When Co1 Fe2 Ni1 [I4/mmm] is calculated with GGA-PBE, the volume per atom is 11.3 Å3/atom.
When Al2 B1 In1 P4 [Pm] is calculated with LDA (remark: without LO-TO splitting), the ω_max(Γ) is 645 cm^-1.
When wurtzite InN [P6_3mc] (at p = 3 GPa) is calculated with PET-MAD-S 1.6 (machine-learned potential), the lowest Γ-point phonon frequency excluding acoustic modes (imaginary reported as negative) is 86.25 cm^-1.
When Ba1 C2 Ni1 O6 [C2/m] is calculated with r²SCAN, the net magnetic moment μ is 0.00 μB/atom.
Experimentally, unstrained MnPd (Pm-3m) has a volume of 15.63 Å³/atom (diffraction). We ran GGA-PBEsol on B2 MnPd [Pm-3m] (+1.5% biaxial strain in the (001) plane) and found that its volume per atom is 14.1 Å3/atom.
When cubic SrHfO3 [Pm-3m] is calculated with GGA-PBEsol (remark: doubtful), the lowest Γ-point phonon frequency excluding acoustic modes (imaginary reported as negative) is -33.82 cm^-1.
We ran GW (G0W0@PBE) on Hf3 O8 Sn1 [Amm2] and found that its computed minimum direct band gap is 4.503 eV.
We ran GGA-PBEsol on Al1 As2 Tl1 [P4/mmm] (at p = 3 GPa) and found that its volume per atom is 20.2 Å3/atom.
When Cd1 O6 Sn5 [P4mm] (using the MgSn5O6 cell parameters) is calculated with vdW-DF-C09 (remark: doubtful: the gap is so narrow that the bands may be crossed or inverted), the computed VBM–CBM gap is 0.14 eV.
When InGaSeTe [P-6m2] (+1% biaxial strain in the (0001) plane, other dimensions held) is calculated with PBE+D3(BJ), the strain energy per atom is 1.258 meV atom⁻¹ and the average in-plane stress (σ_xx + σ_yy)/2 (tensile > 0) is 0.808 GPa.
When Al2 As4 Ga4 P1 Sb1 [C2] (+2% equibiaxial strain in (001)) is calculated with GGA-PBEsol, the conduction-band effective mass is 0.05 mₑ.
When a freestanding sheet of S2 Se4 Sn3 (ε_biax = +0.8% in plane) is calculated with HSE (remark: doubtful), the E_vac − E_VBM is 6.56 eV.